Rb8ThMo6O24 (C2/c): calculated and measured properties

Volume
- calculated, r2SCAN: 18.2 Å³/atom
- lab: 18.09 Å³/atom (293 K, diffraction)